(001) delta-tungsten(VI) oxide surface | r²SCAN | ionization potential: 8.11 eV
(10-2) Cr6La6O17 surface in C2, no. 5 | r2SCAN+U | ionization potential: 4.34 eV
Lu2Ge2O7 in P41212, (001) surface | r²SCAN | ionization potential: 6.78 eV
(110) zinc-blende manganese(II) telluride surface | r2SCAN+rVV10 | ionization potential: 5.81 eV [lab value: MnTe (P63mc): ionisation energy 5 eV (film, UPS work function plus XPS valence-band maximum)]